Computed values

C38-type MnAlGe, neutral Al on the Mn site, 24-atom cell, from the pure elements
functional: MACE-MPA-0 (machine-learned potential)
formation energy: 0.76 eV

Na4Ta2NbBiO12 (I4/mmm)
functional: PBE
formation energy: -2.20 eV/atom

ferroelectric orthorhombic HfO2, (100) surface, 7.9 Å film
functional: PBE
electron affinity: 3.03 eV
measured: HfO2 (phase not stated): electron affinity = 2.7 eV

CdZn2O3 (Cmc2_1)
functional: PBEsol+U
mean electron effective mass: 0.10 m_e

GeSi3O8 (P2/m), neutral O interstitial, 48-atom cell
functional: HSE06@PBE
theoretical widest gap near the Fermi level: 5.318 eV
theoretical gap between filled and empty levels: 5.318 eV

wurtzite CdS
functional: PBE
theoretical widest gap near the Fermi level: 1.106 eV
theoretical gap between filled and empty levels: 1.106 eV
measured: band gap = 2.5 eV (298 K)

Hf2ZrS5Se (P3m1), S-site As (site 4 of 5), 1 in 20
functional: PBE+D3(BJ)
remark: doubtful
net spin moment of the cell: 0.077 μB
largest spin moment on one atom: 0.012 μB

Sc4SeTeS4, two-dimensional structure
functional: MACE-MPA-0 (machine-learned potential)
formation energy: -1.56 eV/atom

HfWO5 (Pm)
functional: r2SCANh
theoretical band gap: 2.57 eV

Pt2GeSi, (100) thin film, about 8 Å thick ({110} on the underlying tetragonal axes), with Ta for the outermost Ge
functional: PBE
mean distance to the nearest neighbour: 2.491 Å
height between the outermost atoms: 5.142 Å
distance from a replaced site to the nearest atom of the rest of the film: 2.510 Å

rutile-type SiO2, (100) surface, 14.8 Å film
functional: HSE06@PBE
theoretical band gap: 6.52 eV
measured: bulk SiO2 (P42/mnm): optical gap = 8.75 eV (single crystal, 290 K, optical absorption threshold)

Cu2HfP2 (P-3m1), (0001) surface, 6.1 Å film
functional: LDA
remark: doubtful
work function: 4.50 eV

SiS2, (110) thin film, about 14 Å thick, with Se for the outermost S
functional: HSE06
electron affinity: 3.93 eV

Pt2Pd3 (Immm)
functional: PBE
lattice constant a: 2.785 Å
lattice constant b: 3.964 Å
lattice constant c: 13.93 Å
density: 15.33 g/cm³
mean distance to the nearest neighbour: 2.780 Å
shortest distance between two atoms: 2.774 Å

LiRuGa2 (Fm-3m), (110) surface, 8.6 Å film
functional: r2SCAN
theoretical band gap: 0.00 eV

TaWSe2Te2 (P3m1), Bi substituting for Se (next to 3 Ta), under +2% of biaxial strain in the (0001) plane, 1 in 8
functional: MACE-MPA-0 (machine-learned potential)
remark: doubtful: it includes the strain energy of another functional's geometry
substitution energy: 2.07 eV

Mo2Re (Fmmm)
functional: PET-OMAD-S (machine-learned potential)
formation energy: 0.06 eV/atom

BiSb3Se2Te4 (Cm), sheet, 1 layer
functional: PBE0@PBE
theoretical smallest direct gap: 1.898 eV

ZrVCoSi2 (I-4m2)
functional: PET-OMat-S (machine-learned potential)
shear modulus (Hill average): 38.43 GPa
Young's modulus (Hill average): 106.7 GPa
elastic constant C11: 176.2 GPa
elastic constant C12: 146.3 GPa
elastic constant C13: 137.6 GPa
elastic constant C33: 247.6 GPa

Cu, (111) thin film, about 8 Å thick
functional: PBEsol
theoretical band gap: 0.00 eV

Sb2Te3 (R-3m), two-dimensional structure, 1 layer
functional: PBE+D3
remark: doubtful: it includes the strain energy of another functional's geometry
formation energy: -0.06 eV/atom

SnSiO4 (P-42_1m), (100) surface, 8.9 Å film
functional: HSE06@PBE
ionization energy: 9.00 eV

InAs (Pa-3), (001) surface, 3.8 Å film
functional: HSE03
theoretical smallest direct gap: 2.345 eV
measured: bulk InAs (F-43m): band gap = 0.36 eV

rocksalt BaS, (110) surface, 6.8 Å film
functional: r2SCAN
electron affinity: 2.08 eV
measured: BaS (cubic, Fm-3m): electron affinity = 0.84 eV (800 K)